DFT results

| Formula | Space group | Case | measured | Functional | Remark | Result |
|---|---|---|---|---|---|---|
| WNb (100) | P4/nmm | 11.3 Å film | - | PBEsol | - | mean density of states in a window of roughly ±0.2 eV centred on E$_{F}$ 0.787 states/eV per atom |
| AuRu$_{4}$Sc$_{5}$ | P4/mmm | - | - | r2SCAN-L | - | mean density of states in a window of roughly ±0.2 eV centred on E$_{F}$ 0.542 states/eV per atom |
| Pt5Ni | P-62m | (10-10) surface, 12.2 Å film | - | HSE06 | doubtful: the cells may be in different spin or electronic states, so their differences needn't come from the stated change | mean density of states in a window of roughly ±0.2 eV centred on E$_{F}$ 0.545 states/eV per atom; spin polarisation of the electronic states near the Fermi level -50.64 %; largest atomic spin magnetic moment 1.492 μB |
| La2Pd6P | R-3m | (0001) surface, 22.6 Å film | - | HSE06 | - | mean density of states in a window of roughly ±0.2 eV centred on E$_{F}$ 0.337 states/eV per atom |
| Pt$_{3}$Mn | P6$_{3}$/mmc | - | Pt3Mn (Pm-3m): ordered moment 3.6 μB (for Mn, 77 K, neutron diffraction with magnetization) | PBEsol | - | mean density of states in a window of roughly ±0.2 eV centred on E$_{F}$ 1.006 states/eV per atom; spin polarisation of the electronic states near the Fermi level 18.99 %; largest atomic spin magnetic moment 3.753 μB |
| In$_{3}$Zr (100) | I4/mmm | 8.4 Å film | - | r2SCAN | - | mean density of states in a window of roughly ±0.2 eV centred on E$_{F}$ 0.717 states/eV per atom |
| Al$_{4}$Ni$_{2}$RhIr | P4/mmm | - | - | r2SCAN | - | mean density of states in a window of roughly ±0.2 eV centred on E$_{F}$ 0.393 states/eV per atom |
| InY$_{8}$Se$_{4}$ (101) | I4/m | 11.3 Å film | - | PBEsol | - | mean density of states in a window of roughly ±0.2 eV centred on E$_{F}$ 0.885 states/eV per atom |
| CuRh$_{3}$ (100) | I4/mmm | 9.3 Å film | - | optB88-vdW | - | mean density of states in a window of roughly ±0.2 eV centred on E$_{F}$ 1.762 states/eV per atom |
| HfScN$_{2}$ | P4/mmm | - | - | r2SCAN+D3(BJ)+SOC | - | mean density of states in a window of roughly ±0.2 eV centred on E$_{F}$ 0.205 states/eV per atom; average electron speed at the Fermi level 9.327 10⁵ m/s |
| Al$_{2}$MnGe | - | (001) slab, about 8 Å thick (on the ordered crystal's own axes) | - | PBEsol | - | mean density of states in a window of roughly ±0.2 eV centred on E$_{F}$ 0.473 states/eV per atom; largest atomic spin magnetic moment 0.297 μB |
| BaAg2Al2 | P4/nmm | (100) surface, 6.9 Å film | - | HSEsol | - | mean density of states in a window of roughly ±0.2 eV centred on E$_{F}$ 0.520 states/eV per atom |
| YSr$_{2}$S$_{3}$ (11$\bar{2}$0) | P$\bar{3}$m1 | 8.1 Å film | - | r2SCAN | - | mean density of states in a window of roughly ±0.2 eV centred on E$_{F}$ 0.356 states/eV per atom |
| TiV2N | P4/nmm | (100) surface, 7.5 Å film | - | PBEsol | - | mean density of states in a window of roughly ±0.2 eV centred on E$_{F}$ 0.992 states/eV per atom |
| Cu$_{2}$NiIr (110) | P4mm | 5.5 Å film | - | HSE06 | - | mean density of states in a window of roughly ±0.2 eV centred on E$_{F}$ 0.694 states/eV per atom |
| Pd$_{4}$Pt$_{5}$ (010) | Immm | 4.1 Å film | - | r2SCAN | - | mean density of states in a window of roughly ±0.2 eV centred on E$_{F}$ 2.559 states/eV per atom |
| Sc2Mn2CSi2 | I4/mmm | (100) surface, 3.8 Å film | - | r2SCAN+rVV10 | - | mean density of states in a window of roughly ±0.2 eV centred on E$_{F}$ 0.491 states/eV per atom; spin polarisation of the electronic states near the Fermi level 10.99 %; largest atomic spin magnetic moment 3.878 μB |
| Ir$_{3}$Mn | P$\bar{6}$m2 | - | - | HSE06 | - | mean density of states in a window of roughly ±0.2 eV centred on E$_{F}$ 0.656 states/eV per atom; average electron speed at the Fermi level 6.344 10⁵ m/s |
| Fe$_{2}$Ti$_{4}$As$_{3}$ | - | (010) slab, about 11 Å thick ({10-10} on the underlying hexagonal axes) | - | r2SCAN | - | mean density of states in a window of roughly ±0.2 eV centred on E$_{F}$ 0.580 states/eV per atom; spin polarisation of the electronic states near the Fermi level -17.32 %; largest atomic spin magnetic moment 2.748 μB |
| NiGe$_{4}$ (001) | P4/nbm | 10.4 Å film | - | LDA | - | mean density of states in a window of roughly ±0.2 eV centred on E$_{F}$ 0.370 states/eV per atom |
| Cu$_{5}$Pd$_{7}$ (100) | C2/m | 7.2 Å film | - | r2SCAN | doubtful: the cells may differ in a second way, such as a distortion that only some of them made, so their differences needn't come from the stated change | mean density of states in a window of roughly ±0.2 eV centred on E$_{F}$ 1.341 states/eV per atom |
| TaHf$_{2}$C$_{2}$N | P3m1 | - | - | r2SCAN+SOC | - | mean density of states in a window of roughly ±0.2 eV centred on E$_{F}$ 0.248 states/eV per atom |
| platinum (311) | Fm$\bar{3}$m | 5.9 Å film | - | HSE06 | - | mean density of states in a window of roughly ±0.2 eV centred on E$_{F}$ 0.647 states/eV per atom |
| SnNb$_{5}$ | Cmmm | - | - | EV93 | - | mean density of states in a window of roughly ±0.2 eV centred on E$_{F}$ 0.874 states/eV per atom |